At the GFN1-xTB (tight binding) level, ScSn3Si4 (Pm-3m) (-1.5% (001) biaxial strain) shows a volume per atom of 17 A^3/atom. At the HSE level, half-Heusler ScPtSb shows a computed band gap of 1.0 eV. At the AM05 level, PtTiSi2 (Pmn2_1) shows a ΔEf of -0.7 eV atom⁻¹. According to GGA-PBE, GeBiGaSe4 (I-4m2) (keeping the GeBiSbSe4 lattice) (remark: doubtful) has a DOS near EF (about ±0.2 eV) of 0.193 states/eV per atom. At the MACE-MPA-0 (machine-learned potential) level, LuSi2NbO8 (I-4m2) (+3.6% biaxial strain in the (100) plane, other dimensions held) shows a strain energy Es of 42.98 meV per atom and an average in-plane stress (σxx + σyy)/2 (tensile > 0) of 15.62 GPa. At the GGA-PBE level, CdPbS2 (P4/mmm) (on the lattice of MgPbS2) shows a mean distance to the closest neighbouring atom of 2.843 Å and an average Cd-site bond length (6 nearest neighbors) of 2.850 Å. According to r²SCAN+SOC, a two-dimensional structure of ordered W0.5Mo0.5O3 (remark: doubtful) has an IP of 8.5 eV. According to GGA-PBE, YScInN3 (P3m1) has a volume per atom of 13 A^3/atom. According to GGA-PBE, ZnSiN2 (P3m1) (+1% (11-20) biaxial strain) has a lattice strain Δd/d0 of the (11-20) planes of -0.590 %. According to GGA-PBEsol, ScCu2AlO4 (C2/m) (+1.5% biaxial strain in the (001) plane, other dimensions held) has a computed Eg^dir of 1.905 eV. According to GGA-PBEsol, ordered Hf0.5Zr0.5Si (Pmm2) (keeping the HfTiSi2 lattice) has a mean distance to the closest neighbouring atom of 2.561 Å and an average distance from the Zr site to its first coordination shell of 2.825 Å. According to GGA-PBE, antifluorite K2Te (+0.5% (110) biaxial strain) has a volume per atom of 47 A^3/atom. Measurements on unstrained K2Te (Fm-3m) find a volume of 45.15 Å³/atom (diffraction). According to GGA-PBE, a two-dimensional structure of ZrTiSn2S8 (both in-plane lattice constants changed by +1%) (remark: doubtful: the gap is so narrow that the bands may be inverted) has a directionally averaged hole effective mass (harmonic mean) of 0.325 m_0. According to LDA, MoRuGe2 (P2_1) has a volume per atom of 14 A^3/atom. According to SCAN, FeCoPtNi (Pmmm) (+5.4% shear, axes [001] and [010]) has a net magnetization of 1.5 μ_B/atom. As measured, unstrained Fe0.25Co0.25Ni0.25Pt0.25 (alloy, Fm-3m) has a saturation moment per atom of 1.456 μB (50 K, isothermal magnetization curve). At the GGA-PBE level, ScIn2N3 (Cmc2_1) shows a computed Eg^dir of 1.664 eV. At the GGA-PBEsol level, Tl2BiSbTe4 (C2/m) shows a cell parameter a of 15.57 Å, a b lattice parameter of 4.459 Å, a lattice parameter c of 7.725 Å, a crystal density of 7.850 g/cm³, a mean distance to the closest neighbouring atom of 3.142 Å and a β (conventional cell) of 99.52 deg. At the MACE-MPA-0 (machine-learned potential) level, YNi2B2C (I4/mmm) (under uniaxial strain of -1% in the [001] direction) shows a volume per atom of 11 A^3/atom. At the GGA-PBE level, LaRu3Si2 (P6/mmm) (+3% uniaxial strain along [0001], other dimensions held) (remark: without LO-TO splitting) shows a highest-frequency Γ mode without LO–TO splitting of 371 cm^-1. At the GFN1-xTB (tight binding) level, SnGe7Si4 (P3m1) (+3% biaxial strain in the (0001) plane) shows a volume per atom of 25 A^3/atom. At the WC level, MgZnTi2O6 (R3) (+1% biaxial strain in the (0001) plane, other dimensions held) (remark: doubtful: it includes the strain energy of another functional's geometry) shows a strain energy Es of 8.810 meV per atom. According to LDA, ZnZr2 (I4/mmm) has a DOS near EF (about ±0.2 eV) of 1.060 states/eV per atom and a mean Fermi velocity ⟨vF⟩ of 2.891 10⁵ m/s. According to PET-MAD-S 1.6+D3(BJ) (machine-learned potential), Ta3NbAs3P (C2) (+0.8% (001) biaxial strain) has a strain energy Es of 2.493 meV per atom and an average in-plane stress (σxx + σyy)/2 (tensile > 0) of 2.972 GPa. According to GGA-PBE, CdMgSn2O6 (R3) (-1.2% (11-20) biaxial strain) has a lattice strain Δd/d0 of the (11-20) planes of 0.904 %. At the rev-vdW-DF2 level, TaWSe3Te (P3m1) (under uniaxial strain of +1% in the [1-100] direction) shows an average Poisson strain of -0.221 %. At the r²SCAN level, 51R-SiC (under uniaxial strain of -0.75% in the [0001] direction) shows a computed Eg^dir of 3.520 eV. In experiments on unstrained SiC (3C, F-43m), the smallest direct gap is 6.0 eV (298 K). According to LDA, wurtzite BN has a me* of 0.41 m_0. At the MACE-MPA-0 (machine-learned potential) level, TiO2 (Pnma) (+1.5% (010) biaxial strain) (remark: doubtful) shows a strain energy Es of 4.726 meV per atom and an average in-plane stress (σxx + σyy)/2 (tensile > 0) of 2.857 GPa. According to GGA-PBEsol, YRe2SiC (Cmcm) has a ΔEf of -0.5 eV atom⁻¹. At the LDA level, a sheet of HfZrSe4 (+2% uniaxial strain along a shortest lattice vector) shows a resulting in-plane strain in the transverse direction of -0.401 %. At the GGA-PBE level, AlN (F-43m) shows a mean high-frequency relative permittivity of 4.619, a n_avg (long-wavelength limit, mean over directions) of 2.149 and a signed birefringence (nε − nω) of 0.000. Experiment gives it an electronic permittivity of 4.2 (zinc blende). Experiment gives AlN (phase not stated) a refractive index of 2.2 (single crystal, approximate, nearly constant over 400-600 nm). According to LDA, AgPbSn (Fmmm) has a DOS near EF (about ±0.2 eV) of 0.375 states/eV per atom.